Calculated properties

Within r2SCAN+U, GeMo31O47N [P1] is found to have a largest site-resolved magnetic moment of 1.70 Bohr magnetons. Within PBEsol, alpha-ferric oxide (remark: the magnetic order is undecided) is found to have a largest site-resolved magnetic moment of 3.13 Bohr magnetons and a saturation magnetic polarisation J_s of 0.00 T. Measurements on it find an ordered moment of 5 μB (α, corundum, for Fe) and a saturation magnetisation of 0.00314 T (hematite, weak moment from spin canting). MoZr2Y12CaO24 [P-1] was studied in r²SCAN (remark: the magnetic order is undecided), where its largest site-resolved magnetic moment equals 2.17 Bohr magnetons, its saturation magnetic polarisation J_s equals 0.08 T and its energy of the lowest non-ferromagnetic order relative to the ferromagnetic state equals -1 meV per magnetic atom. K5V2O6(O2)3 [P1] was studied in r²SCAN (remark: the magnetic order is undecided), where its largest site-resolved magnetic moment equals 0.33 Bohr magnetons, its saturation magnetic polarisation J_s equals 0.11 T and its energy of the lowest non-ferromagnetic order relative to the ferromagnetic state equals 0.0 meV per magnetic atom. silver nickelate [P2_1/m] was studied in r²SCAN, where its largest site-resolved magnetic moment equals 0.80 Bohr magnetons, its saturation magnetic polarisation J_s equals 0.00 T, its abs((N_↑ − N_↓)/(N_↑ + N_↓)) at E_F equals 0.00 % and its energy of the lowest non-ferromagnetic order relative to the ferromagnetic state equals -15 meV per magnetic atom. When AgNiO2 (2H hexagonal, charge-ordered sqrt3 x sqrt3 cell, P6322) is measured, the ordered moment is 1.522 μB (for Ni, 4 K, neutron powder diffraction). Within HSE06, Pr3Al3V2O12 [Ia-3d] (remark: 4f moments left out) is found to have a largest site-resolved magnetic moment of 1.57 Bohr magnetons and a saturation magnetic polarisation J_s of 0.19 T. Ga2Ni7O10 [Cm] was studied in r2SCAN+U, where its largest site-resolved magnetic moment equals 1.68 Bohr magnetons, its saturation magnetic polarisation J_s equals 0.06 T and its energy of the lowest non-ferromagnetic order relative to the ferromagnetic state equals -87 meV per magnetic atom. Zn15MnGe16As24P8 [P1] was studied in r²SCAN, where its largest site-resolved magnetic moment equals 4.02 Bohr magnetons, its saturation magnetic polarisation J_s equals 0.00 T and its energy of the lowest non-ferromagnetic order relative to the ferromagnetic state equals -3 meV per magnetic atom. Fe2Mn4Nb3HfSi2 [Cm] was studied in r²SCAN, where its largest site-resolved magnetic moment equals 2.28 Bohr magnetons, its saturation magnetic polarisation J_s equals 0.01 T, its abs((N_↑ − N_↓)/(N_↑ + N_↓)) at E_F equals 2 % and its energy of the lowest non-ferromagnetic order relative to the ferromagnetic state equals -28 meV per magnetic atom. Within r²SCAN, CoMn2 [I4/mmm] is found to have a largest site-resolved magnetic moment of 3.41 Bohr magnetons, a saturation magnetic polarisation J_s of 0.00 T, an abs((N_↑ − N_↓)/(N_↑ + N_↓)) at E_F of 0.00 % and an energy of the lowest non-ferromagnetic order relative to the ferromagnetic state of -180.3 meV per magnetic atom. Pd9Co4Fe3V2 [P4/mmm] was studied in r²SCAN (remark: the magnetic order is undecided), where its largest site-resolved magnetic moment equals 3.06 Bohr magnetons, its saturation magnetic polarisation J_s equals 0.71 T, its abs((N_↑ − N_↓)/(N_↑ + N_↓)) at E_F equals 54 % and its energy of the lowest non-ferromagnetic order relative to the ferromagnetic state equals 4 meV per magnetic atom. Ni2Ca2Li [R-3m] was studied in r²SCAN (remark: the magnetic order is undecided), where its largest site-resolved magnetic moment equals 0.20 Bohr magnetons, its saturation magnetic polarisation J_s equals 0.04 T, its abs((N_↑ − N_↓)/(N_↑ + N_↓)) at E_F equals 43 % and its energy of the lowest non-ferromagnetic order relative to the ferromagnetic state equals 1.2 meV per magnetic atom. Within r2SCAN+U, PtNi6O8 [Fm-3m] is found to have a largest site-resolved magnetic moment of 1.67 Bohr magnetons, a saturation magnetic polarisation J_s of 0.00 T and an energy of the lowest non-ferromagnetic order relative to the ferromagnetic state of -97.4 meV per magnetic atom. Within r²SCAN, CoLi5N3 [Imm2] is found to have a largest site-resolved magnetic moment of 2.51 Bohr magnetons, a saturation magnetic polarisation J_s of 0.00 T and an energy of the lowest non-ferromagnetic order relative to the ferromagnetic state of -265 meV per magnetic atom. TaVC2 [I41/amd] was studied in r²SCAN, where its largest site-resolved magnetic moment equals 0.82 Bohr magnetons, its saturation magnetic polarisation J_s equals 0.00 T, its abs((N_↑ − N_↓)/(N_↑ + N_↓)) at E_F equals 0.00 % and its energy of the lowest non-ferromagnetic order relative to the ferromagnetic state equals -54 meV per magnetic atom. Within r²SCAN, W3VNi4O16 [P2] is found to have a largest site-resolved magnetic moment of 1.70 Bohr magnetons and an energy of the lowest non-ferromagnetic order relative to the ferromagnetic state of -6 meV per magnetic atom.